DFT results

GaAlAsSb [Pmm2]
functional: GGA-PBEsol
shear modulus (Hill average): 33.91 GPa
Young's modulus (Hill average): 85.63 GPa

ordered Cd₀.₅Hg₀.₅Te [No. 160], +3% axial strain in the [0001] direction
functional: GGA-PBEsol
lattice constant a: 4.555 Å
lattice constant c: 23.13 Å
density: 6.811 g/cm³
mean distance to the nearest neighbour: 2.819 Å
shortest distance from Cd to its first shell of neighbours: 2.813 Å
longest distance from Cd to its first shell of neighbours: 2.837 Å

Sn₄Cu₃Au [No. 12], (001) in-plane biaxial strain of -0.8%
functional: GGA-PBEsol
longest distance from Cu to its first shell of neighbours: 2.771 Å
strain normal to the (001) plane: 0.752 %

Pb3Ga8 [Immm]
functional: PET-OMat-S (machine-learned potential)
remark: without LO-TO splitting
highest zone-center phonon: 220 cm⁻¹

HfW₃S₈ [No. 187], (0001) in-plane biaxial strain of -3%
functional: PBE+D3(BJ)
volume: 17.3 Å³ per atom

ordered InSb₀.₈As₀.₂ [No. 160]
functional: SevenNet-l3i5 (machine-learned potential)
volume: 35.2 Å³ per atom

TiCaO₃ [No. 221], in the unit cell of CaZrO₃
functional: MS2
remark: doubtful
hole mass (harmonic mean over directions): 1.344 m_e

TaAlO₄ [No. 60], +1.6% (010) biaxial strain, out-of-plane dimension fixed
functional: GGA-PBEsol
energy relative to the unstrained cell: 8.986 meV/atom
mean in-plane stress, positive in tension: 8.669 GPa

Zn₂SnMgO₄ [No. 111]
functional: GGA-PBE
remark: doubtful
electron effective mass: 0.42 electron masses

RuHfSr₂O₆ [No. 124]
functional: GGA-PBE
density of states within about 0.4 eV of the Fermi level: 0.273 states/eV per atom
spin polarisation near the Fermi level: -52.02 %
largest spin moment on one atom: 1.397 μB
energy relative to the I4/m order: 13.43 meV/atom

SnCdO2 [P4mm], at 3 GPa
functional: DFT-LDA
remark: doubtful: the average over energy may be far from the value at the Fermi level itself, and can even change the other way
density of states within about 0.4 eV of the Fermi level: 0.307 states/eV per atom

InCdCuO₃ [No. 156], external pressure of 5 GPa
functional: r²SCAN
change in volume: -3.612 %

ordered Hf₀.₇₅Zr₀.₂₅S₂ [No. 25]
functional: GGA-PBE
hole mass (harmonic mean over directions): 0.369 m_e

NiMnVGe [No. 216], external pressure of 16 GPa
functional: MACE-MPA-0 (machine-learned potential)
volume: 11.1 Å³ per atom

Ni₃Cr [No. 166], (0001) in-plane biaxial strain of -1.2%
functional: GGA-PBEsol
magnetic moment: 0.27 μB per atom

half-Heusler MnNiSb, [001] axis strained by +2.4%, remaining dimensions unchanged
functional: GGA-PBE
density of states within about 0.2 eV of the Fermi level: 0.268 states/eV per atom
mean Fermi velocity: 7.556 10⁵ m/s
spin polarisation near the Fermi level: 88.61 %
largest spin moment on one atom: 3.714 μB
energy relative to the unstrained cell: 4.649 meV/atom
uniaxial stress, positive in tension: 3.639 GPa
observed: unstrained MnNiSb (F-43m): ordered moment 3.85 μB (for Mn, XMCD sum rules)

GeCSe₄ [No. 12], external pressure of 6 GPa
functional: GGA-PBEsol
longest distance from Se to its first shell of neighbours: 2.608 Å
change in volume: -23.72 %

CdZnO2 [P3m1]
functional: MACE-MPA-0 (machine-learned potential)
volume: 14.6 Å³ per atom

Li₄TeO₅ [No. 2], (010) in-plane biaxial strain of -1.5%
functional: GGA-PBE
electron effective mass: 0.67 electron masses

ReTiS₂Se₂ [No. 187], (0001) in-plane biaxial strain of -0.75%
functional: LAK
remark: doubtful
largest spin moment on one atom: 0.858 μB

Sb₂O₅ [No. 14], (100) in-plane biaxial strain of -1.6%
functional: PET-MAD-S 1.6 (machine-learned potential)
energy relative to the unstrained cell: 6.399 meV/atom
mean in-plane stress, positive in tension: -5.613 GPa

Co₇Ge₂Si₂ [No. 156]
functional: DFT-LDA
volume: 11.1 Å³ per atom

GaAgLa₂Sb₄ [No. 115]
functional: DFT-LDA
formation energy: -0.67 eV per atom

ZrLa₂MgO₆ [No. 14], +0.75% axial strain in the [100] direction
functional: GGA-PBEsol
longest distance from Zr to its first shell of neighbours: 2.097 Å
mean transverse strain: -0.243 %